- Al1 Ca1 Lu2 O1 (P4/mmm): DFT-HSE06 volume 20.4 Å³ per atom
- ordered SrTe0.2Se0.8 (I4/mmm), at a pressure of 1 GPa: PET-MAD-S 1.6 (machine-learned potential) volume 31.4 Å³ per atom
- Ca1 Ge1 H1 Ni1 (P4/nmm): MACE-MPA-0 (machine-learned potential) volume 15.2 Å³ per atom; vs observed: volume 15.56 Å³/atom (diffraction)
- AlNbO4 (I-4m2): SCAN volume 11.3 Å³ per atom
- Hf2CN4 (P-3m1): DFT-r2SCAN volume 12.3 Å³ per atom
- C1 Ge2 Pb2 Sn1 (I-4m2): OFR2 volume 25.8 Å³ per atom
- VSiW (I4mm): optB86b-vdW volume 13.8 Å³ per atom
- Ca1 N2 Sn1 (I-42d): PET-OMat-S (machine-learned potential) (remark: doubtful: it relaxed to a cell whose proportions differ from the given one's by over 8%) volume 16.6 Å³ per atom
- B6 Mo1 W2 (R-3m): PET-MAD-S 1.6 (machine-learned potential) volume 8.7 Å³ per atom
- RbBrF2 (R-3m): r2SCANh volume 26.9 Å³ per atom
- Hf3 P1 Ta1 (Pm-3m): DFT-PBEsol volume 21.2 Å³ per atom
- Pd2 Si1 (I4/mmm): DFT (LDA) volume 13.5 Å³ per atom; vs observed: Pd2 Si1 (P-62m): volume 13.94 Å³/atom (diffraction)
- Pb3 Se4 Sn1 (R-3m), -2% isotropic strain within the (0001) plane: DFT-r2SCAN volume 28.3 Å³ per atom
- SiGe (Imm2): GFN1-xTB (tight binding) volume 23.1 Å³ per atom
- Pt1 Ta1 (P4/mmm): HISS volume 15.9 Å³ per atom
- In1 Y3 (P4/mmm): MS2 volume 29.8 Å³ per atom